Calculated properties

Formula  Symmetry  System  Method  Remark  ΔHf [eV/atom]  observed
orthorhombic HfZrGe2Sb2  Imma  -  PBEsol  -  -0.62  -
monoclinic NbNi  P21/m  -  PBEsol  -  -0.18  NbNi (phase not stated): formation enthalpy = -45.2 kJ/mol
tetragonal Y8Ru2CoNi  P422  -  HSE06  -  -0.22  -
SrPdAuAg  I-4m2  -  PET-MAD-S 1.6 (machine-learned potential)  -  -0.36  -
La3Au3BiSbPH3  R3  -  PBEsol+D3  -  -0.79  -
rhombohedral In3Ga2AsBi4  R3m  -  OFR2  doubtful: it includes the strain energy of another functional's geometry  -0.04  -
tetragonal CsKNa2S2  P4mm  -  r2SCAN  -  -1.28  -
K2BaCdBiSb  I212121  -  optB88-vdW  -  -0.58  -
rhombohedral potassium niobate  -  -  MACE-MPA-0+D3(BJ) (machine-learned potential)  -  -2.66  KNbO3 (orthorhombic perovskite, Amm2): formation enthalpy = -1336 kJ/mol (powder, 298 K, oxide melt solution calorimetry with thermochemical cycle)
MgRhPtAu  Pmmm  -  RPA@r²SCAN  -  -0.35  -
CaAgSeI  R-3m  -  SCAN  doubtful: it includes the strain energy of another functional's geometry  -1.34  -
tetragonal Na2CuPS4  I-4  -  MS2  doubtful: it includes the strain energy of another functional's geometry  -0.72  -
rhombohedral Ta3WO6  R3  -  r2SCAN  -  -2.08  -
Ta3HfV2C6  P4mm  -  PET-OMat-S (machine-learned potential)  -  -0.60  -
Zn2GeO4  Imma  -  r2SCAN  -  -1.72  -
orthorhombic V3C4  Immm  -  HSE06  doubtful: the cell's symmetry or starting geometry may have kept it from a lower structure  0.30  -
ScRhCuAu  Pmmm  -  r²SCAN+SOC  -  -0.67  -
trigonal Ca2MgTe3  P-3m1  -  SCAN+rVV10  -  -1.52  -
orthorhombic Li4CuNF2  Immm  -  HSE06  -  -1.52  -
Rb2PbCl6  Fm-3m  -  PBEsol+SOC  -  -1.35  formation enthalpy = -1293 kJ/mol, or -1.489 eV/atom (single crystal, 298 K)
α-PbO2-type magnesium hydride  -  initial structure: Pbcn  LDA  -  -0.30  MgH2 (rutile, P42/mnm): formation enthalpy = -75.3 kJ/mol
orthorhombic MoCu3  Pmmn  -  AM05  doubtful: it includes the strain energy of another functional's geometry  0.35  -
monoclinic InGaAs2O8  C2  -  r²SCAN+D3(BJ)-ATM  -  -1.57  -
cubic HfFeIrIn  F-43m  -  SCAN  -  -0.48  -
tetragonal ScTi2PdN  I4/mcm  -  rev-vdW-DF2  doubtful: it includes the strain energy of another functional's geometry  -1.23  -
tetragonal Ti2RhNi  P4/mmm  -  PET-OMat-S (machine-learned potential)  -  -0.55  -
Ti2MoC2Si  P63mc  -  HSE06  doubtful: it includes the strain energy of another functional's geometry  -0.75  -
rhombohedral BaSrLaRuO6  R3  -  HSE06  not the ground state  -2.44  -
tetragonal TiIrRuAl6  P4mm  -  SCAN  doubtful: it includes the strain energy of another functional's geometry  -0.52  -
orthorhombic Mo2Ru3Ir2Rh  Amm2  -  LDA  doubtful: it includes the strain energy of another functional's geometry  -0.25  -
tetragonal Zr4TiCu  P4/mmm  -  PET-OMat-S (machine-learned potential)  -  -0.03  -
monoclinic InGa2BAs2P2  Cm  -  HSE06  -  -0.22  -